Crystal  Space group  System  experiment  Method  Remark  Result
Bi2SbAsSe3Te3  -  sheet, +2% biaxial strain in its plane  -  DFT-HSE06  doubtful  ionization potential 5.90 eV
Cr2WTiC2  P4mm  uniaxial strain ε = -0.75% along [110]  -  LAK  -  density of states within about 0.2 eV of the Fermi level 0.560 states/eV per atom
GeCSi10  Cm  -  -  GFN1-xTB (tight binding)  -  volume 20.4 Å³ per atom
Co3Ru3Sc2C2  P-4m2  -  -  DFT-PBE  -  lowest optical phonon at the zone centre (negative if imaginary) 115.4 cm⁻¹
AlWCo6  P4/mmm  -  -  PET-OMat-S (machine-learned potential)  without LO-TO splitting  highest zone-center phonon frequency 335 cm⁻¹
Ni2Al3  P-3m1  on the lattice of Pt2Al3  -  EAM (force field)  -  lowest optical phonon at the zone centre (negative if imaginary) 102.5 cm⁻¹
In4C2Ge  R3m  at 3 GPa  -  DFT-r2SCAN  -  volume 19.7 Å³ per atom
wurtzite AlN  P6_3mc  uniaxial strain ε = +2.4% along [11-20]  unstrained AlN (hexagonal, P63mc): band gap = 6.28 eV (0 K)  GW (G0W0 from LDA)  -  computed smallest direct gap 5.647 eV
ordered Ta0.5Nb0.5Ga3  P4/mmm  -1.5% biaxial strain parallel to (001)  -  DFT-r2SCAN  -  strain normal to the (001) plane 0.665 %
Li2TaNbO6  R3  -1% biaxial strain in the (0001) plane  -  SevenNet-0 (machine-learned potential)  -  energy relative to the unstrained cell 1.304 meV/atom; mean in-plane stress, positive in tension -1.946 GPa
WSSe  P2/m  constrained to the CrSSe lattice  -  vdW-DF-C09  -  density of states within about 0.2 eV of the Fermi level 0.315 states/eV per atom
periclase (MgO)  -  at 10 GPa  MgO (magnesia, Fm-3m) at ambient pressure: band gap = 7.8 eV  DFT-HSE06  -  computed band gap 7.09 eV
Al4Cd  R-3m  +2% axial strain along [11-20] at fixed cross-section  -  DFT-PBEsol  -  density of states within about 0.2 eV of the Fermi level 0.431 states/eV per atom; energy relative to the unstrained cell 1.964 meV/atom; uniaxial stress, positive in tension 1.763 GPa
ordered Ga0.5Al0.5N  R-3m  constrained to the ScAlN2 lattice  -  PET-MAD-S 1.6 (machine-learned potential)  -  lowest optical phonon at the zone centre (negative if imaginary) 103.3 cm⁻¹
rutile TiO2  P4_2/mnm  -1.5% biaxial strain parallel to (001)  unstrained TiO2 (P42/mnm): volume = 10.40 Å³/atom (diffraction)  DFT-r2SCAN  -  volume 10.2 Å³ per atom
CoFe5Mn  Cm  +1% biaxial strain parallel to (100)  -  DFT-PBE  -  density of states within about 0.2 eV of the Fermi level 0.955 states/eV per atom; spin polarisation near the Fermi level 41.46 %; largest spin moment on one atom 2.463 μB; energy relative to the unstrained cell 2.794 meV/atom; mean in-plane stress, positive in tension 3.578 GPa